DFT results

- NiRu (space group No. 166): WC atomic volume 12.1 Å³ per atom
- TaWN2 (space group No. 187): PBE atomic volume 10.6 Å³ per atom
- titanium orthosilicate (space group No. 4): rigid-ion Morse (force field) atomic volume 20.0 Å³ per atom
- sudburyite (palladium antimonide): PBE atomic volume 21.7 Å³ per atom; vs measured: volume 20.10 Å³/atom (diffraction)
- Sn2SSe (space group R-3m): PET-MAD-S 1.6 (machine-learned potential) atomic volume 26.0 Å³ per atom
- ordered Mg0.4Cd0.6O (space group No. 8): MACE-MPA-0 (machine-learned potential) atomic volume 14.9 Å³ per atom
- LaY3Se4 (space group No. 221): PET-OMat-S (machine-learned potential) atomic volume 25.2 Å³ per atom
- HfTiC2 (space group R-3m): LDA atomic volume 10.9 Å³ per atom